| crystal | space group | method | cell volume per atom [Å3/atom] | measured |
|---|---|---|---|---|
| Zr3NiSb7 | #62 | r2SCAN meta-GGA | 22.9 | volume 22.50 Å³/atom (295 K, diffraction) |
| SbB3O6 | #173 | r2SCAN+rVV10 | 16.8 | - |
| calcium titanate | #161 | HSE06 hybrid DFT | 11.3 | CaTiO3 (Pnma): volume 11.18 Å³/atom (diffraction) |
| HgBe4Te5 | #119 | r2SCAN+rVV10 | 24.6 | - |
| Pd8Te | #139 | r2SCAN meta-GGA | 15.6 | - |
| ThGe | Fm-3m | r2SCAN meta-GGA | 28.3 | volume 27.63 Å³/atom (diffraction) |
| Ba2HfSiO6 | #225 | r2SCAN meta-GGA | 12.4 | - |
| Cu5SiAsS7 | #4 | r2SCAN meta-GGA | 17.8 | - |
| PbThO4 | #14 | HSE06+D3 | 13.9 | - |
| Ca7Ti8TcO24 | #6 | r2SCAN meta-GGA | 11.2 | - |
| Mn3Ir | #194 | r2SCAN meta-GGA | 14.1 | - |
| Ba10V6O25 | P-6 | HSE06 hybrid DFT | 18.4 | - |
| CuSc23Se24S24 | #1 | r2SCAN meta-GGA | 21.6 | - |
| TiFe5Si2 | R-3m | r2SCAN meta-GGA | 11.0 | - |
| Ba15LaAcSn15O48 | #160 | B3LYP | 14.8 | - |
| Hf15WO32 | P1 | r2SCAN meta-GGA | 11.5 | - |
| BaHfAu2Ga2 | P-6m2 | r2SCAN+rVV10 | 22.5 | - |
| dinickel boride | #140 | r2SCAN meta-GGA | 8.5 | volume 8.82 Å³/atom (diffraction) |
| Sc2ZrTl2B4 | #164 | r2SCAN meta-GGA | 14.7 | - |
| GdHf16Ta(CN2)9N18 | #156 | r2SCANh | 12.3 | - |
| Ba2Sr3V3O13 | #147 | r2SCAN+U | 16.1 | - |
| SrReO4 | #14 | r2SCAN meta-GGA | 14.4 | - |
| TaRh6In5 | #123 | r2SCAN meta-GGA | 16.4 | - |
| W3C15As2O15 | #2 | r2SCAN+rVV10 | 16.1 | volume 17.04 Å³/atom (diffraction) |